First-principles data

1. Mn3Al2Si3O12 garnet: SCAN second-order elastic constant C33 308 GPa, second-order elastic constant C44 91.9 GPa, second-order elastic constant C66 91.9 GPa [lab value: C44 = 95.2 GPa (spessartite, garnet, single crystal, 298 K, 95 mol% spessartite)]
2. Cr23C6 (Fm-3m): r²SCAN+rVV10 lattice parameter along the a axis 10.620 Å [lab value: a = 10.6 Å]
3. BN (F-43m): r²SCAN-L E_f -1.23 eV/atom [lab value: formation enthalpy = -266.8 kJ/mol (cubic (c-BN), 298 K, fluorine combustion calorimetry)]
4. D03 Mn3Si: PBE E_f -0.31 eV/atom [lab value: formation enthalpy = -136.8 kJ/mol]
5. orthorhombic PtSi (Pnma): PBE E_f -0.67 eV/atom [lab value: formation enthalpy = -120 kJ/mol (298.15 K)]
6. NaBa2Cu3S5 (C2/m): AM05 volume per atom 20.7 Å³ per atom [lab value: volume = 21.12 Å³/atom (150 K, diffraction)]
7. Pd2HfGa (Fm-3m): PET-MAD (a learned potential that was trained on r²SCAN), at its own relaxed structure and not DFT's volume per atom 16.1 Å³ per atom
8. α-Mn2SiO4: AM05 second-order elastic constant C33 235 GPa, second-order elastic constant C44 39.2 GPa, second-order elastic constant C66 28.1 GPa
9. Cu3N (Pm-3m): r²SCAN+rVV10 cohesive energy per atom 4.05 eV/atom
10. EuIr2Si2 (I4/mmm): LAK volume per atom 17.3 Å³ per atom [lab value: volume = 16.78 Å³/atom (diffraction)]
11. CaFe2O4-type SrIn2O4: rVV10 lattice parameter along the a axis 9.977 Å, unit cell dimension b 3.332 Å, length of lattice vector c 11.683 Å [lab value: a = 9.809, b = 3.265, c = 11.449 Å (diffraction, on the paper's own axes)]
12. CsYTe3O8 (R-3): SCAN volume per atom 17.3 Å³ per atom [lab value: volume = 17.48 Å³/atom (298 K, diffraction)]
13. chalcopyrite-type ZnSiP2: PET-OMat, Reuss's bound at 300 K, on a structure that the potential relaxed and DFT didn't incompressibility 81 GPa [lab value: bulk modulus = 97.5 GPa (powder)]
14. diamond (C): vdW-DF2 (remark: the same as without the splitting, since it has no polar mode) highest Γ phonon frequency (with NAC) 1259 1/cm [lab value: zone-centre LO phonon = 1330 cm⁻¹ (diamond)]
15. L12 CrPt3: revPBE site-resolved spin magnetic moment of Cr 2.82 Bohr magnetons, site-resolved spin magnetic moment of Pt 0.07 Bohr magnetons [lab value: ordered moment = 2.88 μB (for Cr, polarized neutron diffraction), ordered moment = 0.27 μB (Cu3Au type, for Pt, ordered state)]
16. cubic Laves phase CaAl2: vdW-DF-cx E_f -0.36 eV/atom [lab value: formation enthalpy = -100 kJ/mol]
17. LiMnPO4 (Pnma): r²SCAN+D4 theoretical bandgap energy 3.54 eV
18. Ta4AlC3 MAX phase: revTPSS volume per atom 12.7 Å³ per atom [lab value: volume = 12.64 Å³/atom (293 K, diffraction)]
19. Be (P63/mmc): vdW-DF2 second-order elastic constant C33 383 GPa, second-order elastic constant C44 167 GPa, second-order elastic constant C66 142 GPa [lab value: C33 = 336.4 GPa (hcp, single crystal, 298 K), C44 = 154.9 GPa (hcp, single crystal, 298 K), C66 = 132.8 GPa (hcp, 300 K)]
20. Y5Sn3 (P63/mcm): vdW-DF-cx E_f -0.83 eV/atom [lab value: formation enthalpy = -582.4 kJ/mol (calorimetry)]
21. CrSb2 (Pnnm): LAK (remark: in its own antiferromagnetic order) net magnetization 0.00 Bohr magnetons per atom [lab value: CrSb2 (I4/mcm): saturation moment per atom = 0.4 μB (saturation moment)]
22. K2CuGa3Se6 (C2/c): optB86b-vdW lattice parameter along the a axis 11.061 Å, unit cell dimension b 11.080 Å, length of lattice vector c 20.799 Å, angle β between lattice vectors a and c 97.70 degrees
23. BaZnF4 (Cmc21): PBE0 optical permittivity ε_opt 2.29
24. C49 ZrSi2: HSE06 E_f -0.71 eV/atom [lab value: formation enthalpy = -159 kJ/mol (C49, 298 K)]
25. AuCu3-type LuPd3: vdW-DF3-opt2 lattice parameter along the a axis 4.048 Å [lab value: a = 4.036 Å (diffraction)]
26. CaPtO3 (Cmcm): r²SCAN G (polycrystalline average) 80.2 GPa, orientation-averaged Young's modulus 208 GPa, second-order elastic constant C11 372 GPa, second-order elastic constant C12 101 GPa, second-order elastic constant C13 68.7 GPa, second-order elastic constant C44 71.3 GPa
27. A15 Nb3Pb (Pm-3n): PBE+D3 lattice parameter along the a axis 5.304 Å [lab value: a = 5.333 Å (diffraction)]
28. cubic HgF2: HSE06 E_f -1.49 eV/atom [lab value: formation enthalpy = -422.6 kJ/mol (cubic, 298 K)]
29. hexagonal Laves phase CaMg2: vdW-DF2 lattice parameter along the a axis 6.244 Å, length of lattice vector c 10.025 Å [lab value: a = 6.261, c = 10.157 Å (293 K, diffraction)]
30. rock-salt TmAs: revPBE+D3 lattice parameter along the a axis 5.648 Å [lab value: a = 5.719 Å (NaCl structure)]
31. rutile SnO2 (P42/mnm): r²SCAN+D3 second-order elastic constant C33 444 GPa, second-order elastic constant C44 101 GPa, second-order elastic constant C66 209 GPa [lab value: C33 = 449 GPa (single crystal, ultrasonic pulse superposition), C44 = 103.1 GPa (single crystal, 300 K), C66 = 207.4 GPa (cassiterite (rutile structure), 298 K)]
32. xenotime YPO4: SCAN lattice parameter along the a axis 6.889 Å, length of lattice vector c 6.016 Å [lab value: a = 6.885, c = 5.982 Å]